Nb₃Fe₈Zn (#160) by r2SCAN -> volume 13.3 Å³/atom
K₃PuSb₂Se₆ (#12), Sb-121 Mossbauer data by r²SCAN+rVV10 -> isomer shift against InSb (Sb) -8.37 mm/s, quadrupole coupling (Sb) 0.78 mm/s, field gradient Vzz (Sb) -1.77 ×10²¹ V/m², field gradient's asymmetry (Sb) 0.06
Pb₂SeS (#166) by HSE06 -> calculated band gap 0.76 eV; vs observed: PbS0.5Se0.5 (alloy, Fm-3m): band gap = 0.33 eV (300 K)
Ga₃Se₄ (#215) by r²SCAN+rVV10 -> colour CIELAB (L*) 44, colour CIELAB (a*) -3, colour CIELAB (b*) -19, colour CIELAB (C*) 19